Calculated properties

At the DFT-PBEsol level, Li2InGaO4 in P2/m (remark: without LO-TO splitting) shows a highest-frequency Γ mode without LO–TO splitting of 551 cm^-1.

At the PBE+D3 level, a 2D form of copper(II) telluride (biaxial in-plane strain ε = +1%) (remark: without LO-TO splitting) shows a highest-frequency Γ mode without LO–TO splitting of 197 cm^-1.

At the PET-OMat-S (machine-learned potential) level, In4NPAs2 in R3m (remark: without LO-TO splitting) shows a highest-frequency Γ mode without LO–TO splitting of 467 cm^-1.

At the DFT-PBE level, BaSrZr2O6 in Amm2 (remark: without LO-TO splitting) shows a highest-frequency Γ mode without LO–TO splitting of 727 cm^-1.

At the DFT (LDA) level, nickel(II) oxide in P42/mmc (ε_[100] = -1%, uniaxial) (remark: without LO-TO splitting) shows a highest-frequency Γ mode without LO–TO splitting of 693 cm^-1. Measurements on unstrained NiO (R-3m) find a highest zone-centre phonon of 398.6 cm⁻¹ (295 K, infrared reflectivity).

According to PET-OMat-S (machine-learned potential), a sheet of MoSTe (-2% biaxial strain in its plane) (remark: without LO-TO splitting) has a highest-frequency Γ mode without LO–TO splitting of 427 cm^-1.

At the PBE+D3(BJ) level, In2Ga2SSe3 in P3m1 (remark: without LO-TO splitting) shows a highest-frequency Γ mode without LO–TO splitting of 287 cm^-1.

At the DFT-PBEsol level, titanium monosilicide in Cmmm (under biaxial strain of -2.4% in the (100) plane) (remark: without LO-TO splitting) shows a highest-frequency Γ mode without LO–TO splitting of 385 cm^-1.

At the DFT-PBEsol level, SrCaPI in Pmm2 (remark: without LO-TO splitting) shows a highest-frequency Γ mode without LO–TO splitting of 295 cm^-1.

At the DFT-PBEsol level, BaCaHf2O6 in P4/mmm (remark: without LO-TO splitting) shows a highest-frequency Γ mode without LO–TO splitting of 830 cm^-1.

According to PET-OMat-S (machine-learned potential), cubic LiWO3 in Pm-3m (remark: without LO-TO splitting) has a highest-frequency Γ mode without LO–TO splitting of 664 cm^-1.

At the vdW-DF-cx level, BaPbHf2O6 in Amm2 (remark: without LO-TO splitting) shows a highest-frequency Γ mode without LO–TO splitting of 749 cm^-1.

At the DFT-PBEsol level, Sr2ZnN2 in I4/mmm (+1% biaxial strain in the (001) plane) (remark: without LO-TO splitting) shows a highest-frequency Γ mode without LO–TO splitting of 667 cm^-1.

According to MACE-MPA-0 (machine-learned potential), Li2SnN2 in P-3m1 (+3.38% [0001]/[1-100] shear strain) (remark: without LO-TO splitting) has a highest-frequency Γ mode without LO–TO splitting of 518 cm^-1.

At the DFT (LDA) level, a 2D form of TiSSe (with the lattice vectors of HfSSe) (remark: without LO-TO splitting) shows a highest-frequency Γ mode without LO–TO splitting of 311 cm^-1.

At the PET-OMat-S (machine-learned potential) level, Be2Ir4GaAl in R-3m (remark: without LO-TO splitting) shows a highest-frequency Γ mode without LO–TO splitting of 375 cm^-1.